DFT-PBEsol predicts that rhombohedral CdMnS2 (cadmium manganese sulfide) in R3m, No. 160 (remark: not the ground state) has an atomic volume of 23 A^3/atom.

PW91 gives monoclinic ZnSiO3 in C2/m, No. 12 (uniaxial strain ε = -2.25% along [010]) an atomic volume of 10 A^3/atom. In experiments on unstrained ZnSiO3 (C2/c), the volume is 11.05 Å³/atom (diffraction).

PET-OMat-S (machine-learned potential) gives HfNbCN in R3m an atomic volume of 12 A^3/atom.

MACE-MPA-0 (machine-learned potential) predicts that orthorhombic CuInSn2O6 (copper indium tin oxide) in Pmm2, No. 25 (uniaxial strain ε = -2.4% along [001]) has an atomic volume of 14 A^3/atom.

PET-OMAD-S (machine-learned potential) gives trigonal AuSbSe2 in P3m1, No. 156 an atomic volume of 29 A^3/atom.

LAK predicts that cubic Fe3HgC (iron mercury carbide) in Pm-3m, No. 221 (remark: doubtful) has an atomic volume of 13 A^3/atom.

DFT (r2SCAN) gives tetragonal InGa2PSb2 in I-4m2, No. 119 an atomic volume of 28 A^3/atom.

WC predicts that orthorhombic Zn3PBi in Pmm2, No. 25 (ε_biax = +1.6% in the (001) plane) has an atomic volume of 22 A^3/atom.

SevenNet-l3i5 (machine-learned potential) gives orthorhombic La-Au compound LaAu in Cmcm, No. 63 (P = 0.5 GPa) an atomic volume of 28 A^3/atom.

EAM (force field) predicts that TiAl5 in P-3m1 has an atomic volume of 17 A^3/atom.

DFT (r2SCAN) predicts that LaYPt4Si4 in Cmmm has an atomic volume of 18 A^3/atom.

DFT (LDA) gives D022 TiAl3 in I4/mmm an atomic volume of 15 A^3/atom.

PBE+D4 gives In4P2AsSb in Pmm2 an atomic volume of 29 A^3/atom.

PW91 predicts that MgCuPCl in Pmm2 has an atomic volume of 23 A^3/atom.

DFT (r2SCAN) gives hexagonal ordered TiSe0.5S0.5 in P-6m2, No. 187 an atomic volume of 16 A^3/atom.

DFT-PBEsol gives rhombohedral Nb-Mo compound NbMo in R-3m, No. 166 an atomic volume of 17 A^3/atom.

DFT (LDA) gives hexagonal NbMoSe2Te2 in P-6m2, No. 187 (P = 1.5 GPa) an atomic volume of 21 A^3/atom.

PET-OMAD-S (machine-learned potential) predicts that tetragonal Ta-W-Pt compound Ta3W2Pt5 in P4/mmm, No. 123 (ε_biax = -0.75% in the (001) plane) has an atomic volume of 15 A^3/atom.

DFT-PBE gives monoclinic ordered Hf0.5Zr0.5GeO4 in C2/m, No. 12 (uniaxial strain ε = +1.5% along [010]) an atomic volume of 11 A^3/atom.

PET-OMat-S (machine-learned potential) predicts that FeAgSi2 in Pmn21 (at 6 GPa) has an atomic volume of 14 A^3/atom.

WC predicts that elpasolite Cs2LiYCl6 has an atomic volume of 27 A^3/atom. Experimentally, it has a volume of 28.82 Å³/atom (diffraction).

DFT-PBE predicts that orthorhombic ordered NiGe0.5Si0.5 in Pmn21, No. 31 (ε_biax = -1% in the (010) plane) has an atomic volume of 13 A^3/atom.

MACE-MPA-0 (machine-learned potential) gives Ti4HgPbC2 in P-6m2 (-0.5% biaxial strain in the (11-20) plane) an atomic volume of 15 A^3/atom.

DFT-PBE gives In2Ga2PSbAs2 in C2 (+1.5% uniaxial strain along [010]) an atomic volume of 27 A^3/atom.